Benchmark for CePt3Al2 (P6/mmm)

Volume: calculated: r2SCAN 17.91 Å³/atom; PBE 18.18 Å³/atom | expt.: 17.75 Å³/atom (diffraction)